ThRe2Si2C [P4/mmm, no. 123] by r2SCAN -> formation energy -0.44 eV/atom
Ni2ZrSb [Fm-3m, no. 225] by PBE -> density 8.69 g/cm³, energy above competing phases 147 meV/atom, cohesive energy 5.02 eV/atom, states at Fermi level 0.39 per eV per atom
ZrAl3-type Pd3Tl [I4/mmm], interstitial B by r2SCAN -> binding energy of one added B atom 0.97 eV, volume that one added B atom takes up 9.2 Å³, change of the cell's net moment with one B atom added 0.00 μB
Li4In2O5 [Cmmm, no. 65] by r2SCAN -> magnetic moment 0.00 μB/atom
rhombohedral GeTe by r2SCAN+rVV10 -> calculated band gap 0.51 eV [measured: optical gap 0.8 eV (crystalline, approximate absorption edge, probably Burstein-shifted above the true gap)]
AgAuCd2 [Fm-3m, no. 225] by PBE -> magnetic moment 0.00 μB/atom
Zr2TlP [R-3m, no. 166] by r2SCAN+rVV10 -> magnetic moment 0.00 μB/atom
lithium–oxygen complex in 4 nm thick Ga24In12N36 by drift-diffusion with HSE06 capture coefficients and radiative matrix elements -> log10 of the internal quantum efficiency at 10 A/cm² 1.78 %
Sc3SnN(310) surface [Pm-3m, no. 221] by r2SCAN -> surface energy 1.44 J/m2
BaCu3Zn2 [P6/mmm, no. 191] by r2SCAN -> volume 17.8 Å³/atom
Ra2ScAlO5 [Imma, no. 74] by r2SCAN -> formation energy -3.26 eV/atom
CsYZr3N5 [P6_3mc, no. 186] by r2SCAN+rVV10 -> magnetic moment 0.00 μB/atom
MgCN2 [R-3m, no. 166] by r2SCAN -> volume 10.9 Å³/atom
LaRuGe3(110) surface [I4mm, no. 107] by r2SCAN+rVV10 -> surface energy 1.56 J/m2
ZnGa2ZrN4 [P3m1], (11-20) surface by HSE06, with the vacuum from r2SCAN -> ionisation energy by HSE06 5.53 eV, electron affinity by HSE06 2.60 eV
YAuSi [P6_3/mmc, no. 194] by r2SCAN -> volume 20.7 Å³/atom [measured: YAuSi (P63mc): volume 20.03 Å³/atom (diffraction)]
ScInS2 [P6_3/mmc, no. 194] by r2SCAN -> density 4.13 g/cm³, energy above competing phases 42 meV/atom, cohesive energy 4.59 eV/atom
AcIn3 [Pm-3m], (111) surface by r2SCAN+rVV10 -> surface energy 0.82 J/m2
BaNi4Ge [Cmmm, no. 65] by r2SCAN -> density 8.00 g/cm³, cohesive energy 4.18 eV/atom, states at Fermi level 0.41 per eV per atom
BaCa3Au4 [P2/c, no. 13] by PBE -> volume 27.9 Å³/atom
type-A CoSi2/Si interface with 2/3 ML of B in plane 2 and a doping concentration of 2 × 10²⁰ cm⁻³ by PBEsol -> work of separation 3.05 J/m², Fermi level's depth in the slab's own bands 0.00 eV
Os4B5 [P6_3/mmc, no. 194] by r2SCAN -> formation energy -0.28 eV/atom
kyawthuite (BiSbO4) by optB86b-vdW -> magnetic moment 0.00 μB/atom
witherite (BaCO3) [Pnma] by r2SCAN -> formation energy -2.45 eV/atom [measured: formation enthalpy -2.521 eV/atom (298 K)]